Task: estimate the r2SCAN result for clinopyroxene magnesium metagermanate (space group C2/c).
Answer: hole self-trapping energy 0.70 eV and depth of the self-trapped hole's level 2.04 eV

Task: estimate the HSE06 result for Rb3Mg3H2Br7 (space group Cmcm).
Answer: calculated least direct gap 5.24 eV and calculated band gap with spin-orbit coupling 5.18 eV

Q: What does r²SCAN+U+rVV10 give for the (001) face of ordered W<sub>0.4</sub>Mo<sub>0.6</sub>O<sub>3</sub> (space group P2<sub>1</sub>)?
A: The surface energy is 0.38 J/m2.

Q: What does r2SCAN give for CuMg4V3O12 (space group I-42d)?
A: The formation energy is -2.63 eV/atom.

Task: estimate the HSE06 result for ordered SnSe<sub>0.75</sub>S<sub>0.25</sub> (space group R-3m).
Answer: calculated band gap 0.41 eV
Measurements on SnSe0.75S0.25 (alloy, Pnma) find a band gap of 0.99 eV (77 K).

Q: What does r2SCAN give for NaBa<sub>4</sub>Y<sub>3</sub>H<sub>6</sub>O<sub>6</sub> (space group P2<sub>1</sub>/c)?
A: The net magnetic moment is 0.00 μB/atom.

Task: estimate the r2SCAN result for Zr<sub>10</sub>Pb<sub>3</sub>B<sub>14</sub>Bi (space group P3m1).
Answer: density 7.96 g/cm³, energy above competing phases 42 meV/atom, cohesive energy 6.35 eV/atom and states at Fermi level 0.21 per eV per atom

Q: What does r²SCAN+rVV10 give for sodium metaniobate (NaNbO<sub>3</sub>) (space group R3c)?
A: The shear modulus is 56 GPa and the Young's modulus is 147 GPa.

Task: estimate the RPA, on RPBE's structures result for the (100) face of PdPtRu<sub>2</sub>Te<sub>8</sub> (space group P-1) (sites: 2).
Answer: adsorption energy of CO in the RPA -1.46 eV

Task: estimate the r²SCAN, with faces that a learned potential relaxed and DFT didn't result for neodymium orthotantalate (NdTaO<sub>4</sub>) (space group P2<sub>1</sub>/c).
Answer: formation energy of a 5 nm particle, from slabs that a learned potential relaxed and DFT didn't -3.360 eV per atom

Q: What does r2SCAN give for Lu<sub>8</sub>Si<sub>8</sub>O<sub>27</sub> (space group P1)?
A: The calculated band gap is 3.53 eV.

Task: estimate the HSE06 result for ScMo(PO<sub>4</sub>)<sub>3</sub> (space group R-3).
Answer: calculated band gap 2.96 eV